Calculated properties

Li3SbNi2O6 [#12], (010) surface plane, 4.5 Å thin film
functional: r2SCAN+SOC
conduction band minimum below the vacuum level: 4.21 eV

Ba2Ca2SbBiS [#107], (100) surface plane, 5.2 Å thin film
functional: DFT-PBEsol
conduction band minimum below the vacuum level: 1.90 eV

gallium(III) phosphide [#136], (001) surface plane, 7.7 Å thin film
functional: PBEsol+D3
conduction band minimum below the vacuum level: 3.99 eV
observed: GaP (F-43m): electron affinity = 4 eV (300 K)

ordered Hg0.25Zn0.75Te [#8], (010) surface plane, 4.4 Å thin film
functional: DFT-r2SCAN
conduction band minimum below the vacuum level: 3.30 eV

RbHS [Cmcm], (100) surface, 12.2 Å film
functional: r2SCAN+D4
conduction band minimum below the vacuum level: 0.97 eV

MgPb4S4Se [#44], (100) surface plane, 8.1 Å thin film
functional: DFT-HSE06
conduction band minimum below the vacuum level: 2.86 eV

RbLiCl2 [Cmcm], (100) surface, 4.1 Å film
functional: HSEsol
conduction band minimum below the vacuum level: 1.59 eV

ordered MoTe1.5Se0.5, two-dimensional crystal
functional: WC
remark: doubtful
conduction band minimum below the vacuum level: 3.71 eV

Sb2SeTe2 [#12], two-dimensional crystal, 2-layer slab
functional: HSE06+D3
conduction band minimum below the vacuum level: 4.37 eV

Na3Ba3As2Bi, (10-10) thin film, thickness t ≈ 7 Å (ordered-cell indices), Ca substitution at the outermost Ba sites
functional: DFT (LDA)
conduction band minimum below the vacuum level: 3.06 eV

ordered Sb2S1.5Te1.5 [#10], two-dimensional crystal, thickness 1 layer
functional: HSE06+D3(BJ)
conduction band minimum below the vacuum level: 4.85 eV

Cs2VOF5 [#107], (100) surface plane, 9.3 Å thin film
functional: optPBE-vdW
conduction band minimum below the vacuum level: 5.15 eV

Cd3S2Te [#43], (010) surface plane, 12.8 Å thin film
functional: r2SCAN-L
conduction band minimum below the vacuum level: 4.19 eV

CdHg4SSe4 [I-4m2], (100) surface, 8.6 Å film
functional: DFT-HSE06
conduction band minimum below the vacuum level: 4.49 eV

Sb3AsS6, substitutional tellurium on the sulfur site (site 4 of 6) in a sheet, site fraction 1/18
functional: DFT (LDA)
conduction band minimum below the vacuum level: 4.55 eV

Pb2GeBr6 [#162], two-dimensional crystal, 4-layer slab
functional: DFT (LDA)
conduction band minimum below the vacuum level: 4.39 eV

Rb2PdH2 [#139], (001) surface plane, 19.0 Å thin film
functional: DFT-HSE06
remark: doubtful
conduction band minimum below the vacuum level: 0.51 eV

InGa4P2As3 [I-4m2], (100) surface, 4.0 Å film
functional: HISS
conduction band minimum below the vacuum level: 3.47 eV

PdAg2F5 [#15], (110) surface plane, 9.6 Å thin film
functional: HISS
conduction band minimum below the vacuum level: 6.07 eV

LiLuTe2 [#166], (11-20) surface plane, 10.5 Å thin film
functional: DFT-r2SCAN
conduction band minimum below the vacuum level: 3.58 eV

ordered InSe0.75S0.25, neutral indium vacancy (site 8 of 8) in a sheet, supercell of 32 atoms
functional: DFT-PBEsol
remark: doubtful
conduction band minimum below the vacuum level: 5.73 eV

PbGe2Br6 [#12], two-dimensional crystal, thickness 1 layer
functional: HISS
conduction band minimum below the vacuum level: 4.01 eV

FeWO4Cl [#129], two-dimensional crystal, 2-layer slab
functional: r2SCAN+rVV10
remark: not the ground state
conduction band minimum below the vacuum level: 6.59 eV

ordered GaSe0.75S0.25 [#26], two-dimensional crystal, thickness 1 layer
functional: DFT (LDA)
remark: doubtful
conduction band minimum below the vacuum level: 4.22 eV

dithallium triselenide [#15], (010) surface plane, 12.6 Å thin film
functional: DFT-PBEsol
conduction band minimum below the vacuum level: 3.98 eV

InGa2Sb3 [#36], (110) surface plane, 4.3 Å thin film
functional: vdW-DF-cx
conduction band minimum below the vacuum level: 3.55 eV

ordered Hg0.5Zn0.5S0.5Se0.5 [#17], (110) surface plane, 4.1 Å thin film
functional: DFT-PBEsol
conduction band minimum below the vacuum level: 3.92 eV

Cs2TiF6 [Fm-3m], (110) surface, 12.7 Å film
functional: HISS+SOC
conduction band minimum below the vacuum level: 2.43 eV

lanthanum yttriate [#191], (10-11) surface plane, 4.0 Å thin film
functional: DFT-r2SCAN
conduction band minimum below the vacuum level: 1.07 eV

γ-InSe [R3m], sheet, 3 layers
functional: HSE06+D3
conduction band minimum below the vacuum level: 4.40 eV
observed: InSe (layered, R3m): electron affinity = 4.45 eV (few layers)

Sn2HfF8 [#12], two-dimensional crystal, 2-layer slab
functional: DFT-HSE06
conduction band minimum below the vacuum level: 1.65 eV

Cd4ZnS4Te [R3m], (11-20) surface, 8.3 Å film
functional: r2SCAN+D3(BJ)
conduction band minimum below the vacuum level: 3.98 eV